Formula  Symmetry  Case  Theory  Result  lab value
FeCo  C2/m  on the lattice of RuCo  DFT-PBE  mean distance to the nearest neighbour 2.448 Å; mean distance from the Fe site to its 12 nearest neighbours 2.631 Å  -
cubic CaTiO3  Pm-3m  -  rigid-ion Morse (force field)  bulk modulus 178 GPa  CaTiO3 (orthorhombic perovskite, Pnma): bulk modulus = 170.9 GPa (single crystal, single-crystal XRD equation of state)
tin(II) oxide  Cmce  initial space group Cmc21  r²SCAN+D3(BJ)  volume 17.8 Å³ per atom  SnO (P4/nmm): volume = 17.48 Å³/atom (diffraction)
Na6CSe  Pmmm  on the lattice of Na6CS  PBE+D3  density of states within about 0.2 eV of the Fermi level 0.284 states/eV per atom  -
ordered Si0.5Ge0.5  Pmm2  -  SevenNet-l3i5 (machine-learned potential)  bulk modulus 79 GPa  -
Pt3Se4Te2  -  2D form, under an in-plane biaxial strain of -1%  DFT-PBEsol  calculated band gap 0.00 eV  -
NbW4GeSi9  I4mm  -  DFT-PBE  density 9.086 g/cm³; mean distance to the nearest neighbour 2.629 Å; lattice constant a 3.248 Å; lattice constant c 39.96 Å; mean distance from the Nb site to its 10 nearest neighbours 2.677 Å  -
GdLuTe2  R-3m  -  PET-OMat-S (machine-learned potential)  energy of formation -1.27 eV per atom  -